PBEsol gives ZnHg2Be2S5 (I-4m2, tetragonal) (uniaxial strain ∥ [110]: -2.4%) an energy relative to the unstrained structure of 1.927 meV atom⁻¹ and a uniaxial stress σ (positive in tension) of -1.310 GPa.
r2SCAN gives Fe8Co2GaSn (I4/mmm) a mean density of states in a window of roughly ±0.4 eV centred on E_F of 0.621 states/eV per atom, a degree of spin polarisation around E_F of -50.65 % and a largest atomic spin magnetic moment of 2.941 Bohr magnetons.
G0W0+BSE gives NaBrF2 (P63/mmc) (at 12 GPa) a binding energy of the lowest Q = 0 exciton of 1.687 eV and a n at 589 nm including e–h interaction of 1.617.
HISS gives GaTlLi2S4 (I-4, tetragonal) (same cell size and shape as Li2TlGaSe4) a calculated band gap E_g of 2.86 eV.
r2SCAN gives In2Al3As2Sb3 (Imm2) (on the lattice of In2Ga3As2Sb3) an avg. NN distance r_NN of 2.614 Å and an average Al-site bond length (4 nearest neighbors) of 2.611 Å.
When Al2MgS4 (Pnma) is measured, the band gap is 4.14 eV (single crystal, 300 K, optical energy gap). evGW0@r²SCAN predicts that Al2MgS4 (R-3m, rhombohedral) has a calculated smallest valence-to-conduction band gap at the same k-point of 4.160 eV.
r2SCAN predicts that Al6N5P (P31m, trigonal) (-2.4% biaxial strain parallel to (0001)) has a lattice constant a of 5.462 Å, a c-axis length of 5.226 Å, a density of 3.233 g/cm³, an avg. NN distance r_NN of 1.908 Å, a distance from aluminum to the closest atom in its first coordination shell of 1.847 Å and a longest Al–neighbour distance in the first coordination sphere of 1.937 Å.
PBEsol predicts that AlMn2B2 MAB phase (+3% biaxial strain parallel to (001)) (remark: without LO-TO splitting) has a highest phonon wavenumber at q = 0 (without LO–TO splitting) of 846 cm-1.
r2SCAN predicts that ordered Ba0.5Sr0.5Zn2InGa (Amm2, orthorhombic) has a mean atomic volume of 23.0 Å³ per atom.
vdW-DF predicts that ZnAuPdCa (R3m, rhombohedral) has an enthalpy of formation of -0.66 eV per atom.
In experiments on GaMg2 (P-62c), the formation enthalpy is -35.1 kJ/mol (referred to solid Mg and solid Ga). vdW-DF2 gives GaMg2 (P-62m, hexagonal) an enthalpy of formation of -0.11 eV per atom.
HSE06 predicts that Ca2SeH2 (P-3m1) has a calculated smallest valence-to-conduction band gap at the same k-point of 3.645 eV.
HSE06 gives Cd2ZnMg3Cl6 (C2/m, monoclinic) a density of 2.648 g/cm³, an avg. NN distance r_NN of 2.778 Å, a lattice constant a of 6.264 Å, a lattice parameter b of 10.85 Å, a c-axis length of 10.83 Å and a lattice parameter β (conventional cell) of 101.1 degrees.
LAK gives AgAuMg2 (Fm-3m, cubic) (initial structure: I4/mmm) a mean atomic volume of 18.4 Å³ per atom.
PET-OMAD-S (machine-learned potential) gives GeSi5C6 (Pmm2, orthorhombic) a Debye temperature from elastic constants of 998.0 K.
PBEsol gives AlGaAsSb (Cc) (remark: without LO-TO splitting) a highest phonon wavenumber at q = 0 (without LO–TO splitting) of 342 cm-1.